DFT results

| crystal | symmetry | case | theory | remark | result | measured |
|---|---|---|---|---|---|---|
| L12 FeNi<sub>3</sub> | Pm-3m | - | GGA-PBEsol | - | average volume per atom 10.6 Å^3/atom | volume = 11.14 Å³/atom (diffraction) |
| ZrH4 | Cmcm | - | RPBE | doubtful: it includes the strain energy of another functional's geometry | E<sub>f</sub> -0.07 eV atom⁻¹ | - |
| MoWN<sub>2</sub> | P-6m2 | +3.6% shear deformation between [1-100] and [0001] | GGA-PBEsol | - | average DOS within approximately ±0.2 eV of the Fermi level 0.432 states/eV per atom; energy relative to the unstrained structure 12.15 meV per atom; shear stress τ 10.67 GPa | - |
| CdZn<sub>4</sub>MgO<sub>6</sub> | P3m1 | +1.6% (0001) biaxial strain, out-of-plane dimension fixed | GGA-PBE | - | mean nearest-neighbor separation 2.026 Å; smallest first-neighbour distance of zinc 1.997 Å; largest Zn–ligand distance in the first coordination shell 2.049 Å | - |
| Hf2Ti2CN3 | R-3m | - | GGA-PBE | - | unit-cell parameter a 3.150 Å; unit-cell edge length c 30.44 Å; ρ 9.651 g cm⁻³; mean nearest-neighbor separation 2.205 Å; smallest first-neighbour distance of titanium 2.151 Å; largest Ti–ligand distance in the first coordination shell 2.206 Å | - |
| Zn<sub>2</sub>EuPAs | P3m1 | - | GGA-PBE | - | E<sub>f</sub> -0.71 eV atom⁻¹ | - |
| Sn<sub>3</sub>LaSrLiO<sub>9</sub> | P3m1 | - | GGA-PBE | - | E<sub>f</sub> -2.07 eV atom⁻¹ | - |
| Hg<sub>2</sub>SSe | Amm2 | - | BLYP | doubtful: it includes the strain energy of another functional's geometry | E<sub>f</sub> -0.07 eV atom⁻¹ | - |
| NiFeB<sub>2</sub> | Pmc2<sub>1</sub> | +1.5% shear deformation between [001] and [010] | GGA-PBEsol | doubtful | average DOS within approximately ±0.2 eV of the Fermi level 0.228 states/eV per atom | - |
| W<sub>4</sub>S<sub>7</sub>Se | P3m1 | +1.8% shear deformation between [1-100] and [0001] | GFN1-xTB (tight binding) | - | m<sub>h</sub>* (harmonic average over directions) 0.757 mₑ; energy relative to the unstrained structure 0.228 meV per atom; shear stress τ 0.228 GPa | - |
| AlGa<sub>3</sub>P<sub>4</sub> | R3m | external pressure of 6 GPa | GFN1-xTB (tight binding) | - | average volume per atom 20.6 Å^3/atom | - |
| B32 TlNa | - | - | PET-OMat-S (machine-learned potential) | without LO-TO splitting | highest-frequency Γ mode without LO–TO splitting 145 1/cm | - |
| Sn<sub>3</sub>Zn<sub>2</sub>O<sub>8</sub> | C2/m | external pressure of 4.5 GPa | GGA-PBEsol | - | largest Sn–ligand distance in the first coordination shell 2.111 Å; change in cell volume -3.421 % | - |
| Li3YBr6 | Fm-3m | - | GGA-PBEsol | - | CBM effective mass 0.43 mₑ | - |
| TiPbO<sub>3</sub> | R3m | - | GGA-PBEsol | without LO-TO splitting | highest-frequency Γ mode without LO–TO splitting 564 1/cm | TiPbO3 (tetragonal perovskite, P4mm): highest zone-centre phonon = 626.8 cm⁻¹ (ceramic, 300 K, unpolarised Raman) |
| MgCdPI | P3m1 | +1% biaxial strain in the (0001) plane | PBEsol+D3(BJ) | - | minimum optical phonon frequency ω<sub>min</sub> at the Γ point (imaginary modes negative) 30.75 1/cm | - |
| Cd<sub>4</sub>CsP<sub>3</sub> | R-3m | - | DFT-LDA | without LO-TO splitting | highest-frequency Γ mode without LO–TO splitting 292 1/cm | - |
| MoC<sub>2</sub> | P6<sub>3</sub>/mmc | - | r²SCAN | - | E<sub>f</sub> 0.99 eV atom⁻¹ | - |
| δ′-NbN | - | initial structure: NiAs type | DFT-LDA | - | average DOS within approximately ±0.2 eV of the Fermi level 0.308 states/eV per atom; avg. Fermi velocity v<sub>F</sub> 4.033 10⁵ m/s | - |
| InB<sub>7</sub>P<sub>8</sub> | Pmm2 | - | r2SCAN+D3(BJ) | - | ρ 2.579 g cm⁻³; mean nearest-neighbor separation 1.894 Å; unit-cell parameter a 3.295 Å; b lattice parameter 14.61 Å; unit-cell edge length c 5.863 Å; average distance from the In site to its 3 nearest neighbors 2.163 Å | - |
| IrNi3Si8 | P4/mmm | - | r²SCAN | doubtful: it includes the strain energy of another functional's geometry | E<sub>f</sub> -0.40 eV atom⁻¹ | - |
| TiO2 | P42/nmc | on the lattice of HfO2 | PBE0 | - | computed electronic band gap 3.87 eV | unstrained TiO2 (anatase, I41/amd): band gap = 3.2 eV (bulk value) |
| Mn<sub>4</sub>YC<sub>4</sub> | P4<sub>2</sub>/nmc | - | GGA-PBE | - | largest atomic spin magnetic moment 0.470 μB | - |
| MoHf<sub>2</sub>CN<sub>2</sub> | P3m1 | under biaxial strain of -1% in the (0001) plane | PBE+rVV10L | - | computed electronic band gap 0.00 eV | - |
| Pd | Fm-3m | - | GGA-PBE | - | second-order elastic constant C<sub>44</sub> 67.68 GPa; isotropic Poisson ratio (VRH) 0.376; longitudinal wave velocity of the polycrystalline aggregate 4.473 km/s; aggregate shear-wave velocity V<sub>S</sub> 1.995 km/s; θ<sub>D</sub> from the mean sound velocity 268.9 K | C44 = 71.2 GPa (single crystal), Poisson's ratio = 0.385 (fcc), longitudinal speed of sound = 4540 m/s (fcc, 293 K), transverse speed of sound = 1900 m/s (fcc), Debye temperature = 273 K |
| Zr<sub>3</sub>HfO<sub>8</sub> | Pmm2 | +2.4% strain along the [001] axis, no transverse cell relaxation | HSE06@PBE | - | computed minimum direct band gap 6.311 eV | - |
| Janus SnSSe | P3m1 | P3m1 atomic arrangement with 50% mixed pairs | PBE+D3(BJ) | - | unit-cell parameter a 3.749 Å; unit-cell edge length c 29.48 Å; ρ 5.315 g cm⁻³; mean nearest-neighbor separation 2.640 Å | - |
| GaAlAu<sub>2</sub>Se<sub>2</sub>Te<sub>2</sub> | - | 2D slab, lattice parameters set to In<sub>2</sub>AlGaSe<sub>2</sub>Te<sub>2</sub> values | PBE+D3(BJ) | - | computed electronic band gap 0.00 eV | - |
| trigonal Al₄BN₆Y | P3m1 | - | HSE06@PBE | - | computed minimum direct band gap 3.349 eV | - |
| VSr<sub>2</sub>SO<sub>6</sub> | P-1 | - | PBE+U | - | largest atomic spin magnetic moment 1.880 μB | - |
| hcp Li | - | - | GGA-PBEsol | doubtful | minimum optical phonon frequency ω<sub>min</sub> at the Γ point (imaginary modes negative) 126.0 1/cm | - |
| ZrPbBr<sub>6</sub> | - | 2D slab, -1.5% in-plane biaxial strain | GGA-PBEsol | - | E<sub>vac</sub> − E<sub>VBM</sub> 6.87 eV | - |